Task: estimate the r2SCAN+rVV10 result for Rb2HfF6 in P-3m1 (remark: without LO-TO splitting).
Answer: highest Γ-point phonon frequency 594 cm^-1

Task: estimate the r2SCAN result for LiKO in P4/nmm.
Answer: D$_{calc}$ 2.65 g/cm^3, decomposition energy ΔE$_d$ (compound minus competing phases) 18 meV per atom and cohesive energy (E$_{coh}$) 3.31 eV/atom

Task: estimate the r2SCAN with independent particles and HSE06's gap result for CdAgLaP$_2$ in P3m1 (gap: HSE06, wavelength: 589, thickness: 500).
Answer: IPA optical dielectric constant 12.66

Q: What does r2SCAN+D4, averaged at 300 K give for alpha-TiNBr in Pmmn?
A: The avg. m$_h$* is 0.40 m₀.

Q: What does r2SCAN give for Pt$_2$Si in I4/mmm?
A: The E$_{form}$ is -0.77 eV/atom.
When it is measured, the formation enthalpy is -190 kJ/mol, or -0.64 eV/atom (298.15 K, calorimetry).

Q: What does anisotropic Eliashberg theory in r2SCAN give for PtHg in P4/mmm?
A: The r2SCAN superconducting critical temperature from the anisotropic Eliashberg equations is 0.0 K.

Task: estimate the r2SCAN result for Pt$_4$Si in P4/nmm.
Answer: modulus of rigidity 71 GPa and Young's modulus E 194 GPa

Q: What does Boltzmann equation in r2SCAN, with Na's mass set to 39.1 give for NaMgAs in P4/nmm (temperature: 300, mass of: Na, mass: 39.1)?
A: The coherence fraction κ$_C$/(κ$_P$ + κ$_C$) at room temperature from r2SCAN BTE calculations with one element's mass modified is 7 %, the four-phonon scattering fraction for heat-carrying modes at room temperature from the Boltzmann transport equation with r2SCAN and an altered atomic mass for one element is 20 %, the κ-weighted median phonon MFP at room temperature with mass substitution on one element (Boltzmann transport, r2SCAN meta-GGA) is 3.7 nm, the a-axis lattice thermal conductivity κ$_{lat}$ at room temperature with mass substitution on one element (r2SCAN, phonon BTE) is 2.34 W/mK, the κ$_l$,b (300 K, BTE, r2SCAN, mass substitution on one element) is 2.34 W/mK and the lattice thermal conductivity along the c axis at room temperature (BTE, r2SCAN, one element's mass modified) is 1.14 W/mK.

Q: What does r2SCAN, from the Fermi surface give for SmPt2Si2 in P4/nmm?
A: The average Drude plasma frequency is 4.85 eV.

Q: What does PBEsol give for Cr3Si in Pm-3n?
A: The D$_{calc}$ is 6.87 g/cm^3 and the N(E$_F$) is 0.65 per eV per atom.
Experimentally, it has a density of 6.4 g/cm³.

Q: What does r2SCAN give for AlBeB in F-43m?
A: The D$_{calc}$ is 2.56 g/cm^3, the decomposition energy ΔE$_d$ (compound minus competing phases) is -31 meV per atom, the cohesive energy (E$_{coh}$) is 4.61 eV/atom and the N(E$_F$) is 0.01 per eV per atom.

Q: What does r2SCAN give for antiperovskite Lu3InN in Pm-3m?
A: The computed band-gap energy is 0.00 eV.

Task: estimate the r2SCAN result for CeTl in Pmmm.
Answer: average volume per atom 28.9 Å³/atom

Q: What does HSE06 give for TlNaO$_2$ in R-3m?
A: The computed band-gap energy is 1.84 eV.

Q: What does r2SCAN+rVV10 give for elpasolite YLiCs$_2$Cl$_6$ in Fm-3m?
A: The average volume per atom is 28.0 Å³/atom.
Experiment gives it a volume of 28.82 Å³/atom (diffraction).

Task: estimate the r2SCAN+rVV10 result for LuRbTe$_2$ in R-3m.
Answer: maximum Brillouin figure of merit n⁷p²/(ρv) 495.4 10⁻⁹ m² s/kg, mean refractive index change per unit pressure 24.89 10⁻³ per GPa, largest stress-optical coefficient 11.6 per TPa and max. AOFM for longitudinal acoustic waves 22.37 10⁻¹⁵ s³/kg